First-principles data

When InF3 (R-3c) is measured, the formation enthalpy is -1189 kJ/mol. Calculations on InF₃ (indium fluoride) (R3̄c) with optB88-vdW yield an E_f of -2.63 eV atom⁻¹.

With an optimally tuned hybrid with spin-orbit coupling, we obtain for Pb₂NbO₈Se₂Cl (P2₁) (structure from r2SCAN relaxation) a calculated direct gap Eg^dir of 4.31 eV.

Experimentally, AgMg (Pm-3m) has a C44 of 48 GPa (B2, single crystal, 298 K). Calculations on CsCl-type AgMg with rev-vdW-DF2 yield a C33 of 85.5 GPa, a C44 of 49.5 GPa and a C66 of 49.5 GPa.

With DFT (PBEsol), we obtain for AuI (gold(I) iodide) (P4₂/ncm) a calculated direct gap Eg^dir of 1.58 eV.

When PdS2 (Pbca) is measured, a = 5.46, b = 5.541, c = 7.531 Å (powder, on the paper's own axes). With optB86b-vdW, we obtain for orthorhombic palladium disulfide a lattice constant a of 5.499 Å, a b of 5.581 Å and a c-axis lattice parameter of 7.467 Å.

With r2SCAN+rVV10, we obtain for Na₃Li(SO₄)₂·6H₂O (R3c) a mean atomic volume of 9.3 Å^3/atom.

When Ge (Fd-3m) is measured, the bulk modulus is 77.2 GPa (diamond, 298 K). With RPBE, we obtain for diamond-cubic Ge (Fd-3m) a compression modulus of 54 GPa.

Measurements on TlI (Cmcm) find a band gap of 2.87 eV (single crystal, 2 K, polarised reflectance). With vdW-DF3-opt2, we obtain for CsCl-type thallium iodide (Pm3̄m) a calculated electronic band gap of 1.52 eV.

Calculations on PtPr (Pnma) with AM05 yield a lattice constant a of 7.302 Å, a b of 4.573 Å and a c-axis lattice parameter of 5.682 Å.

With PBE+U, we obtain for RbFeMo₂O₈ (rubidium iron molybdate) (P3̄m1) an E_f of -2.01 eV atom⁻¹.

In experiments on Ba6Ge25 (P4132), a = 14.563 Å (298 K, XRD). With revPBE+D3, we obtain for chiral clathrate Ba₆Ge₂₅ a lattice constant a of 14.507 Å.

As measured, LiOH (P4/nmm) has a volume of 9.08 Å³/atom (diffraction). With MACE-MPA-0 (a learned potential that was trained on PBE), at its own relaxed structure and not DFT's, we obtain for LiOH (lithium hydroxide) (P4/nmm) a mean atomic volume of 10.8 Å^3/atom.

Experimentally, NaBr (Fm-3m) has a band gap of 7.5 eV (NaCl structure, approximate value). With r2SCAN meta-GGA, we obtain for rock-salt NaBr (Fm-3m) a calculated electronic band gap of 4.97 eV.

Experimentally, CoCO3 (R-3c) has a bulk modulus of 125 GPa. Calculations on CoCO₃ (cobalt carbonate) (R3̄c) with rev-vdW-DF2 yield a compression modulus of 127 GPa.

Measurements on SrAl2O4 (P21) find a formation enthalpy of -554.98 kcal/mol (298 K). Calculations on α-strontium aluminate with r2SCAN+D4 yield an E_f of -3.35 eV atom⁻¹.

Measurements on Ge3N4 (phase not stated) find a formation enthalpy of -15.7 kcal/mol, or -0.0973 eV/atom (298 K). Calculations on γ-Ge3N4 (Fd-3m) with DFT (PBEsol) yield an E_f of -0.12 eV atom⁻¹.

Calculations on Ta₅Ge₃ (I4/mcm) with r2SCAN meta-GGA yield a mean atomic volume of 16.5 Å^3/atom.

Calculations on NaCl-type cesium fluoride with revPBE+D3 yield a calculated direct gap Eg^dir of 5.75 eV.

Measurements on La3Se4 (I-43d) find a = 9.048 Å (diffraction). Calculations on La₃Se₄ (I4̄3d) with HSE06 hybrid DFT yield a lattice constant a of 9.061 Å.

Calculations on alpha-IrV with optB88-vdW yield a V spin moment of 0.00 μ_B.

In the lab, EuKSiS4 (P21) shows a volume of 24.64 Å³/atom (170 K, diffraction). Calculations on EuKSiS₄ (P2₁) with r2SCAN0 yield a mean atomic volume of 25.4 Å^3/atom.

Experiment gives AgInO2 (R-3m) a band gap of 2.05 eV (3-layer polytype, powder, diffuse reflectance). Calculations on delafossite AgInO2 (R-3m) (on the r2SCAN structure) with evGW0 yield a calculated electronic band gap of 2.05 eV.

With PBE+D3, we obtain for melilite-type ZnCa₂Si₂O₇ an E_f of -2.81 eV atom⁻¹.

With r2SCAN+D3, we obtain for MnWO4 (P2/c) (remark: D3 may have made this false) a C33 of 282 GPa, a C44 of 69.0 GPa and a C66 of 42.0 GPa.

Measurements on Mn3O4 (I41/amd) find a bulk modulus of 137 GPa (hausmannite, powder, isothermal, K' assumed 4, diamond anvil cell XRD). Calculations on Mn3O4 (I41/amd) with PBEsol, under hydrostatic pressure yield a compression modulus of 129 GPa.

Experiment gives TiRh (P4/mmm) a volume of 14.95 Å³/atom (diffraction). With RPBE, we obtain for TiRh (P4/mmm) a mean atomic volume of 15.3 Å^3/atom.

Calculations on W10O29 (P2/m) with r2SCAN meta-GGA yield a binding energy per atom relative to free atoms of 6.45 eV atom⁻¹.

As measured, MoSe2 (P63/mmc) has a smallest direct gap of 1.69 eV (2H, single crystal, 77 K, A exciton series limit, E perpendicular to c, exciton absorption series). Calculations on 2H-molybdenum diselenide (based on the r²SCAN-rVV10 crystal structure) with QSGW yield a calculated direct gap Eg^dir of 1.81 eV.

Experimentally, Fe4N (Pm-3m) has a = 3.799 Å (powder, X-ray diffraction). Calculations on γ′-tetrairon nitride (Pm3̄m) with revTPSS yield a lattice constant a of 3.751 Å.

Measurements on CuCl (F-43m) find a band gap of 3.4 eV (4 K). Calculations on gamma-copper(I) chloride with vdW-DF-cx yield a calculated direct gap Eg^dir of 0.61 eV.

With BEEF-vdW, we obtain for CoP (cobalt monophosphide) (Pnma) a magnetic moment of 0.00 Bohr magnetons per atom.

With revTPSS, we obtain for Au₂V (Cmcm) a V spin moment of 1.82 μ_B.